First-principles data

When ZrCoGa2 in Cmcm is calculated with r2SCAN, the N(E) within ~0.2 eV of EF is 0.466 states/eV per atom, the isotropic shear modulus μ (Hill approximation) is 77.21 GPa, the E_Hill is 197.6 GPa, the ν_VRH is 0.280, the speed of sound (longitudinal, polycrystalline) is 5.645 km/s and the transverse wave speed cT in a polycrystalline solid is 3.123 km/s. We ran HSE06 on PbSn2ZnTe4 in P4mm (remark: doubtful: it includes the strain energy of another functional's geometry) and found that its formation energy from the elements is -0.3 eV atom⁻¹. When In₂SeS in P6̄m2, No. 187 (+1% (0001) biaxial strain) is calculated with rev-vdW-DF2 (remark: doubtful: the gap is so narrow that the bands may be inverted), the electron effective mass is 0.07 m_0. We ran revTPSS on Cs5AuO2Te in P4/mmm (+1.5% uniaxial strain along [001], other dimensions held) and found that its strong-absorption onset (α = 10 μm⁻¹) is 2.796 eV, its reflectance R at λ = 589 nm is 13.65 %, its optical constant n at 589 nm is 2.170, its optical extinction coefficient at a wavelength of 589 nm is 0.050, its optical constant n at 193 nm is 1.427 and its optical extinction coefficient at a wavelength of 193 nm is 0.975. When C₆H₈N₈O₈ in C2/m, No. 12 (external pressure of 6 GPa) is calculated with DD-PBE0, the theoretical direct gap Eg,dir is 2.444 eV. We ran r2SCAN on Ti₂V₂CN₃ in Cmmm, No. 65 and found that its unit-cell parameter a is 5.927 Å, its b-axis length is 8.385 Å, its lattice constant c is 2.966 Å, its density is 5.671 g cm⁻³ and its average nearest-neighbour interatomic distance is 2.061 Å. When Zr₄Pt₇Ge₆ (zirconium platinum germanide) in Im3̄m, No. 229 is calculated with r2SCAN, the V/N is 17 Å^3/atom. We ran N12 on BeZn₃S₃Se in Cm, No. 8 (remark: without LO-TO splitting) and found that its top zone-centre optical mode is 546 cm⁻¹. When Zr₂Ta₃NbN₂ (zirconium tantalum niobium nitride) in P4mm, No. 99 is calculated with r2SCAN+SOC, the N(E) within ~0.2 eV of EF is 0.613 states/eV per atom. We ran HSE06 on ZnTl3AsSe4 in P1 (-1% biaxial strain in the (001) plane) and found that its longest Tl bond length in the first coordination shell is 2.719 Å and its strain perpendicular to the (001) plane is 0.687 %. When Bi₂AlS₄Cl in C2/m, No. 12 is calculated with PBEsol (remark: without LO-TO splitting), the top zone-centre optical mode is 370 cm⁻¹. When Zr₅Zn₂C₃ (zirconium zinc carbide) in R3̄m, No. 166 is calculated with r2SCAN, the V/N is 16 Å^3/atom. We ran MS-PBEl on the Nb-Pd compound NbPd₂ in Immm, No. 71 and found that its V/N is 15 Å^3/atom. We ran LDA on NbMo₃Se₇Te in P3m1, No. 156 and found that its N(E) within ~0.4 eV of EF is 0.262 states/eV per atom. We ran r2SCAN on the Zr-Pd-Mn-Al compound Zr₂PdMn₃Al₂ in P3m1, No. 156 and found that its N(E) within ~0.2 eV of EF is 0.443 states/eV per atom, its near-EF spin polarization is -30.18 % and its largest on-site spin moment is 3.904 μ_B. We ran r2SCAN on TiZnGa2 in P4/mmm and found that its bulk modulus B is 117 GPa. We ran SevenNet-l3i5 (machine-learned potential) on CrRuP in Pnma (+0.8% biaxial strain in the (001) plane) and found that its energy difference ΔE with respect to the unstrained lattice is 0.920 meV/atom and its average in-plane stress (tensile positive) is 1.434 GPa. When Pb5SiC4 in Cm is calculated with PBEsol, the theoretical energy band gap is 0.0 eV. We ran PBEsol on the Cs-K-Zn-Bi compound Cs₂K₂ZnBi₂ in R3̄m, No. 166 and found that its isotropic shear modulus μ (Hill approximation) is 5.63 GPa, its E_Hill is 14.41 GPa, its single-crystal elastic constant C11 is 19.77 GPa, its single-crystal elastic constant C12 is 7.35 GPa and its single-crystal elastic constant C13 is 3.83 GPa. When Pb5Bi2O2 in P4/mmm is calculated with r2SCAN, the formation energy from the elements is -0.4 eV atom⁻¹. We ran M06-SX on K₃Ba₆SbP₂O₃ in C2/m, No. 12 and found that its theoretical energy band gap is 1.1 eV. We ran HSE06 on CrMn₂I₆ (chromium manganese iodide) in C2/m, No. 12 (-0.5% (001) biaxial strain) and found that its net magnetization is 1.6 μ_B/atom. We ran r2SCAN50 on KBa₂O₆Cl in R3̄m, No. 166 and found that its theoretical energy band gap is 7.6 eV. When Ni₃AgSn₂Sb (nickel silver tin antimonide) in Cm, No. 8 (external pressure of 12 GPa) is calculated with r2SCAN, the N(E) within ~0.2 eV of EF is 0.377 states/eV per atom. When Fe3Ge in Pm-3m (+2% uniaxial strain along [001]) is calculated with r2SCAN (remark: doubtful), the V/N is 12 Å^3/atom. As measured, unstrained Fe3Ge (P63/mmc) has a volume of 12.21 Å³/atom (diffraction). When Sc3RuGa3Ge2 in P-62m is calculated with MACE-MPA-0 (machine-learned potential) (remark: without LO-TO splitting), the top zone-centre optical mode is 218 cm⁻¹. We ran OFR2 on Co₂AlSi (cobalt aluminum silicide) in Fm3̄m, No. 225 (ferromagnetic configuration) and found that its N(E) within ~0.4 eV of EF is 0.317 states/eV per atom, its near-EF spin polarization is 52.11 % and its largest on-site spin moment is 0.642 μ_B. When Sn3S5Te in P31m is calculated with PET-MAD-S 1.6+D3(BJ) (machine-learned potential), the single-crystal elastic constant C44 is 8.09 GPa and the ν_VRH is 0.263. When Cu₂ZnGaTe₄ (copper zinc gallium telluride) in Ama2, No. 40 is calculated with WC, the theoretical energy band gap is 0.0 eV. We ran PBEsol on Mg5SSeTe3 in R3m (+1.2% uniaxial strain along [1-100]) and found that its direction-averaged hole mass mh (harmonic mean) is 0.496 m_0, its energy difference ΔE with respect to the unstrained lattice is 0.496 meV/atom and its tension-positive uniaxial stress is 0.462 GPa. We ran LDA on In₆WO₁₂ (indium tungsten oxide) in R3̄, No. 148 and found that its theoretical energy band gap is 2.0 eV. When VRh2 in I4/mmm (on the lattice of CrRh2) is calculated with r2SCAN, the Debye temperature from elastic constants is 453.5 K.